We ran r2SCAN + spin-orbit coupling on monoclinic CsHS$_{3}$ [P2$_{1}$] and found that its valence-band spin splitting is 9 meV, its conduction-band spin splitting is 0.00 meV and its spin-splitting parameter α of the conduction band is 0.06 eV Å. When hexagonal intermetallic HfZrAl [P6$_{3}$/mmc] is calculated with r2SCAN meta-GGA, the perceptual lightness L* is 76, the a* (CIELAB colour) is -2, the color parameter b* is -1 and the metric chroma C*$_{ab}$ is 2. When Y2MgZn2 [Cmmm] is calculated with r2SCAN meta-GGA, the elastic stiffness C44 is 23.4 GPa, the elastic stiffness C55 is 48.6 GPa and the elastic stiffness C66 is 48.4 GPa. When monoclinic intermetallic La$_{2}$Pd$_{2}$Zn$_{3}$ [C2/m] is calculated with r2SCAN meta-GGA, the Drude plasma energy ħΩ_p is 3.50 eV, the rms band velocity at the Fermi level is 4.41 ×10⁵ m/s, the interconnect figure of merit ρλ is 19.4 ×10⁻¹⁶ Ω m², the ω$_{p}$,min is 2.55 eV, the max. plasma freq. is 4.12 eV and the resistivity × MFP along the best axis is 15.3 ×10⁻¹⁶ Ω m². We ran HSE06 hybrid DFT on orthorhombic FeBr$_{2}$Cl [Imm2] and found that its calculated E$_{gap}$ is 2.49 eV. In experiments on AgNbO3 (Pbcm), the volume is 12.15 Å³/atom (292 K, diffraction). When rhombohedral AgNbO$_{3}$ (silver niobium oxide) [R$\bar{3}$] is calculated with r2SCAN meta-GGA, the volume per atom is 13.5 Å³/atom. We ran r2SCAN+rVV10 on monoclinic Rb$_{3}$TlNp$_{2}$S$_{6}$ (rubidium thallium neptunium sulfide) [C2/m] and found that its E_above_hull is 21 meV per atom, its atomization energy per atom is 4.34 eV per atom, its theoretical density is 5.38 g/cm3 and its formation energy E$_{f}$ calculated with spin–orbit coupling (SOC) is -1.557 eV per atom. We ran r2SCAN meta-GGA on tetragonal Ba$_{2}$Pt$_{4}$ZnSb$_{3}$ (barium platinum zinc antimonide) [P$\bar{4}$m2] and found that its product of resistivity and electron mean free path along the least favourable axis is 36.8 ×10⁻¹⁶ Ω m². We ran HSE06 hybrid DFT on monoclinic Tl$_{3}$In$_{3}$CrBr$_{8}$ (thallium indium chromium bromide) [C2/m] and found that its calculated E$_{gap}$ is 2.13 eV. We ran r2SCAN meta-GGA on orthorhombic KRhU$_{2}$S$_{4}$ (potassium rhodium uranium sulfide) [Cmcm] and found that its net magnetic moment μ is 0.58 μ_B/atom. When triclinic C$_{18}$H$_{16}$F$_{4}$N$_{2}$ [P$\bar{1}$] is calculated with r2SCAN+rVV10, the C 2p orbital occupancy per atom is 2.8, the C 2p-band center vs. VBM (occupied states) is -4.80 eV, the H 1s orbital occupancy per atom is 0.7, the H 1s-band center vs. VBM (occupied states) is -5.14 eV, the N 2p orbital occupancy per atom is 3.5 and the N 2p-band center vs. VBM (occupied states) is -2.74 eV. When Cu2ScLaSi2 [P-3m1, No. 164] is calculated with r2SCAN meta-GGA, the average net Bader charge per La atom is 1.48 e, the average net Bader charge per Sc atom is 1.58 e, the average net Bader charge per Cu atom is -0.55 e and the average net Bader charge per Si atom is -0.98 e. We ran r2SCAN+rVV10 on orthorhombic Ba$_{4}$SbS$_{2}$ [Cmcm] and found that its elastic stiffness C44 is 11.5 GPa, its elastic stiffness C55 is 20.6 GPa and its elastic stiffness C66 is 28.9 GPa. When orthorhombic La$_{2}$Hf$_{2}$O$_{7}$ (lanthanum hafnium oxide) [Cmc2$_{1}$] is calculated with r2SCAN + spin-orbit coupling, the valence-band spin splitting is 8 meV, the VB spin-splitting coefficient α is 0.13 eV Å, the conduction-band spin splitting is 0.00 meV and the spin-splitting parameter α of the conduction band is 0.09 eV Å. We ran r2SCAN meta-GGA on tetragonal intermetallic HfRh$_{2}$Ag [P4/mmm] and found that its interband contribution to ε$_{2}$ at 0.5 eV is 28, its interband contribution to ε$_{2}$ at 0.75 eV is 28, its interband contribution to ε$_{2}$ at 1 eV is 25, its interband contribution to ε$_{2}$ at 1.25 eV is 12, its interband contribution to ε$_{2}$ at 1.5 eV is 11 and its interband contribution to ε$_{2}$ at 2 eV is 24. When SrLa3As4 [P2/c] is calculated with r2SCAN+rVV10, the mean Sr Bader volume is 19.7 Å3, the mean La Bader volume is 23.2 Å3 and the mean As Bader volume is 37.4 Å3.